DFT results

Fe<sub>2</sub>CoNi<sub>9</sub> (space group Cmmm) by DFT-PBEsol -> formation energy -0.04 eV/atom
spinel copper thiochromite by DFT-PBE -> volume 17.0 Å³/atom; vs experimental value: volume = 16.88 Å³/atom (diffraction)
wurtzite indium phosphide by BLYP+D3 -> bulk modulus 53 GPa; vs experimental value: InP (F-43m): bulk modulus = 71 GPa (from measured elastic constants)
cubic perovskite PbSnO3 (space group Pm-3m), at 7.5 GPa by MACE-MPA-0 (machine-learned potential) -> volume 13.4 Å³/atom; vs experimental value: PbSnO3 (Fd-3m) at ambient pressure: volume = 15.39 Å³/atom (diffraction)
BaFCl (space group P4/nmm), +2.25% biaxial (001) strain at constant perpendicular cell length by MACE-MPA-0+D3(BJ) (machine-learned potential) -> energy relative to the unstrained cell 6.539 meV/atom, mean in-plane stress, positive in tension 1.850 GPa
germanium dioxide (space group I-4m2), biaxial ε<sub>∥</sub> = +2%, (100) plane by DFT-PBE -> volume 18.2 Å³/atom; vs experimental value: unstrained GeO2 (P42/mnm): volume = 9.21 Å³/atom (diffraction)
Sr<sub>2</sub>Co<sub>3</sub>O<sub>5</sub> (space group C2/m) by PBE+U -> formation energy -1.94 eV/atom
YCuOS (space group Pmm2) by MACE-MPA-0 (machine-learned potential) -> volume 17.2 Å³/atom
SnSi<sub>3</sub>O<sub>8</sub> (space group C2/m), C2/m atomic arrangement by HSE06@PBE -> computed band gap 5.59 eV
HZO (space group I4<sub>1</sub>/a), +3% biaxial (001) strain at constant perpendicular cell length by DFT-r2SCAN (remark: doubtful) -> hole mass (harmonic mean over directions) 1.410 m_e
rock-salt LiCl (space group Fm-3m), +1% biaxial strain in the (001) plane by DFT (LDA) -> mean electronic relative permittivity 3.082, long-wavelength refractive index (mean over directions) 1.756, birefringence (extraordinary less ordinary index) -0.003; vs experimental value: unstrained LiCl (Fm-3m): refractive index = 1.662 (at 589 nm, 298 K); unstrained LiCl (NaCl structure, Fm-3m): electronic permittivity = 2.75 (290 K)
CsTlF<sub>3</sub> (space group Fm-3m), biaxial ε<sub>∥</sub> = +2%, (001) plane by GLLB-SC -> computed band gap 2.97 eV
CaZn<sub>2</sub>Sb<sub>2</sub> (space group P-3m1), biaxial ε<sub>∥</sub> = +3%, (0001) plane by DFT-PBE -> density of states within about 0.2 eV of the Fermi level 0.065 states/eV per atom, energy relative to the unstrained cell 14.00 meV/atom, mean in-plane stress, positive in tension 2.467 GPa
SiZr2TiO8 (space group C2/m) by DFT-PBEsol -> mean distance from the Si site to its 6 nearest neighbours 1.832 Å
ZrMoN<sub>2</sub> (space group P-6m2), -0.5% [1-100] uniaxial strain by PET-OMAD-S (machine-learned potential) -> volume 10.7 Å³/atom
In2Te3, sheet, +0.75% biaxial strain in its plane by r2SCAN+D3(BJ) -> density of states within about 0.2 eV of the Fermi level 0.285 states/eV per atom